Mg1 O2 Zn1 (No. 156), P3m1 configuration, 17% heteroatomic pairs / DFT (LDA) / calculated band-gap energy: 1.5 eV; vs expt.: Mg1 O2 Zn1 (alloy, P63mc): band gap 4.5 eV (film)
C2 Co3 Fe3 Pb2 (No. 47), ε_biax = +1% in the (100) plane / DFT-PBEsol / calculated band-gap energy: 0.0 eV
tin disulfide (SnS2), two-dimensional crystal, uniaxial strain εxx = -0.8%, x ∥ shortest lattice vector / HSE06@PBE / calculated band-gap energy: 2.3 eV
C1 K4 Pb1 Te1 (No. 160) / HSE06@PBE / calculated band-gap energy: 1.6 eV
Al1 In1 N6 Sc4 (No. 12), uniaxially strained by +2% along [001] / DFT-PBE / calculated band-gap energy: 0.9 eV
Hf1 Mo2 N4 W1 (No. 156) / DFT-r2SCAN / calculated band-gap energy: 0.0 eV
Br1 Cl1 K2 (No. 123) / PBE0@PBE / calculated band-gap energy: 6.5 eV
InGaSSe, sheet, +4.8% uniaxial strain in its plane, at right angles to a shortest lattice vector / HSE06@PBE / calculated band-gap energy: 1.9 eV
Al1 As4 Ga1 In2 (No. 6) / DFT-PBEsol / calculated band-gap energy: 0.2 eV
Co1 Mn1 (No. 164) / PW91 (remark: doubtful) / calculated band-gap energy: 0.0 eV
α-quartz silica / HSE06@PBE / calculated band-gap energy: 7.4 eV; vs expt.: band gap 8.9 eV (hexagonal, direct)
anti-PbCl2-type cesium sulfide / vdW-DF-C09 / calculated band-gap energy: 2.2 eV
Ba1 O6 Pb1 Sn2 (No. 123), P4/mmm configuration, 67% heteroatomic pairs / HSE06@PBE / calculated band-gap energy: 2.4 eV
Al1 Ga1 N2 (No. 156), sheared by +2.25% between the [11-20] and [1-100] axes / PBE0@PBE / calculated band-gap energy: 5.0 eV
VWO5 (Pmn21), +1.2% biaxial strain in the (001) plane / LAK / calculated band-gap energy: 0.6 eV
Hf1 S4 Sn1 (No. 156), constrained to the SnPtS4 lattice / rVV10 / calculated band-gap energy: 0.6 eV
BiIn2GaO6 (R3) / HSE06@PBE / calculated band-gap energy: 3.0 eV
PX-phase lead titanate, ε_biax = +1.5% in the (001) plane / WC / calculated band-gap energy: 2.4 eV
Ag1 Cl2 Cu1 (No. 166), at p = 4 GPa / DFT-r2SCAN / calculated band-gap energy: 0.7 eV
Hf2 Ni1 Ru1 Si2 (No. 166), at p = 3 GPa / DFT (LDA) / calculated band-gap energy: 0.0 eV
open-framework Si (Si24) (Cmcm), +3% biaxial strain in the (100) plane, other dimensions held / HSE06@PBE / calculated band-gap energy: 1.1 eV; vs expt.: unstrained Si (Si24, Cmcm): band gap 1.35 eV (quasi-direct)
W2Se3Te (P-3m1), +5.4% shear strain between [1-100] and [11-20] / r2SCAN+rVV10 / calculated band-gap energy: 0.8 eV
Nb3 O8 Zr1 (No. 25) / DFT-PBEsol (remark: doubtful: a missing or small moment may come from starting with too little spin, or none) / calculated band-gap energy: 0.0 eV
As1 B6 N5 (No. 155) / GW (G0W0 from PBE) / calculated band-gap energy: 2.6 eV